Computed values

compound & case & experimental value & method & remark & highest optical phonon frequency at Γ [cm⁻¹] \\
\hline
AlB2-type CaSi2 & under 5 GPa & CaSi2 (layered Zintl phase, R-3m) at ambient pressure: highest zone-centre phonon 415 cm⁻¹ (powder, Raman spectroscopy) & DFT-PBEsol & without LO-TO splitting & 462 \\